We ran r2SCAN meta-GGA on the (112) face of tetragonal ErPt2Si2 [I4/mmm] and found that its electron work function is 4.48 eV.
We ran r2SCAN meta-GGA on rhombohedral MgPd2In2Sn [R3m] and found that its formation energy per atom is -0.51 eV per atom.
We ran VASP (PBEsol, Makov-Payne) on threefold vacancy beside Sn and Sc in polar HfO2 at Δμ(O) = −2 eV and found that its trap depth of the first electron is 2.50 eV, its optical ionization energy of the first trapped electron is 3.69 eV and its effective correlation energy U is -0.285 eV.
We ran r2SCAN+rVV10 on monoclinic YIrI [C2/m] and found that its ρ is 8.01 g/cc, its energy above the lowest-energy combination of other phases is 548 meV/atom, its cohesive energy per atom is 5.12 eV per atom and its D(E_F) is 0.51 per eV per atom.
When WS2:Nb (N_Nb = 10^20.3 cm⁻³, T_growth = 700 °C, anion share = 0.7) is calculated with our DFT code (r2SCAN) (remark: an upper limit), the log10 of the compensating charge density in cm⁻³ is 12.
We ran r2SCAN meta-GGA on tetragonal NaTlF4 [I41/amd] and found that its ρ is 6.53 g/cc, its energy above the lowest-energy combination of other phases is -22 meV/atom and its cohesive energy per atom is 3.47 eV per atom.
We ran r2SCAN meta-GGA on triclinic SrMgSi2O6 [P-1] and found that its atomic volume is 12.5 Å³/atom.
When SmCdSn [I4/mmm] is calculated with r2SCAN meta-GGA, the ρ is 8.04 g/cc, the energy above the lowest-energy combination of other phases is -17 meV/atom and the D(E_F) is 0.29 per eV per atom.
When Au deposited on strained Pd(100) (ε = −2%) at 273 K with a flux of 0.0014 ML/s is calculated with PBE hop and exchange barriers with kinetic Monte Carlo, the fraction of atoms exchanged into the seed layer is 0.0 %.
When cubic cesium permanganate [F-43m] is calculated with r2SCAN+U, the magnetization M is 0.00 μB per atom.
We ran r2SCAN meta-GGA on tetragonal V3Cu11Sb2 [P4mm] and found that its ρ is 8.65 g/cc, its energy above the lowest-energy combination of other phases is 104 meV/atom, its cohesive energy per atom is 3.85 eV per atom and its D(E_F) is 0.38 per eV per atom.
When LiRu2Ge2 [Amm2] is calculated with r2SCAN meta-GGA, the magnetization M is 0.00 μB per atom.
We ran r2SCAN+rVV10 on CsLiRu2As2 [P4mm] and found that its atomic volume is 23.6 Å³/atom.
When 750 °C-annealed GeO2 with a SnO2 content of 5% and gallium doping of 10^17.8 cm⁻³ (growth conditions: 800 °C, anion share 1, 10^−1 bar hydrogen) is calculated with VASP (PBEsol with hybrid band edges) (remark: hydrogen from H2 or its compound with the anion, whichever gives it the lower chemical potential), the acceptor ionisation energy is 0.205 eV.
We ran r2SCAN meta-GGA on AuCu3-type MgPd3 and found that its formation energy per atom is -0.47 eV per atom.
When ordoñezite (zinc antimonate) is calculated with r2SCAN+rVV10, the atomic volume is 11.2 Å³/atom. In experiments on ZnSb2O6 (P42/mnm), the volume is 11.19 Å³/atom (diffraction).